CdMgCl4 (P2/c) by DFT-LDA => V/N 22.2 A^3/atom
alpha-BiB3O6 (C2), neutral F interstitial, 30-atom cell by DFT (PBE) (remark: doubtful: the moment doesn't fit the electron count, so bands are partly filled on this k-mesh) => total spin moment per cell 0.556 Bohr magnetons, maximum atom-resolved spin moment 0.177 Bohr magnetons
Ti2SrBaO6 (P4mm), neutral vacancy on the barium sublattice, relative to the pure elements, supercell of 40 atoms by PET-OMat-S (machine-learned potential) => ΔE_f 7.91 eV
SnHf3Se8 (P-3m1), two-dimensional (2D) nanosheet, 2-layer stack by DFT-LDA => work function φ 5.93 eV
CsCl-type CsAu (Pm-3m) by PET-MAD-S 1.6 (machine-learned potential) => V/N 38.5 A^3/atom [experimental value: volume = 38.71 Å³/atom (diffraction)]
GeCSi14 (Pm) by GFN1-xTB (tight binding) => polycrystalline longitudinal sound velocity 7.189 km/s, shear sound speed (polycrystalline) 3.383 km/s, Debye temperature from elastic constants 414.5 K
Sb4Te5Se (Cm) by SevenNet-0 (machine-learned potential) => enthalpy of formation -0.17 eV/atom
VKSe2 (C2/c) by DFT (PBEsol) => enthalpy of formation -0.87 eV/atom
YCl3 (C2/m) by PBE+D3(BJ) => V/N 29.5 A^3/atom [experimental value: volume = 31.05 Å³/atom (diffraction)]
CdGa2GeN4 (I-4), neutral Ga-on-Ge antisite, 32-atom cell by DFT (PBEsol) => computed largest energy gap near the Fermi level 0.927 eV, computed gap between the highest occupied and lowest unoccupied levels 0.000 eV
Zn3Hg2CdSe6 (Cm) by DFT (PBE) => minimum interatomic distance 2.471 Å
Ge4SOSeTe (Pm) by r2SCAN meta-GGA (remark: doubtful: it includes the strain energy of another functional's geometry) => enthalpy of formation -0.31 eV/atom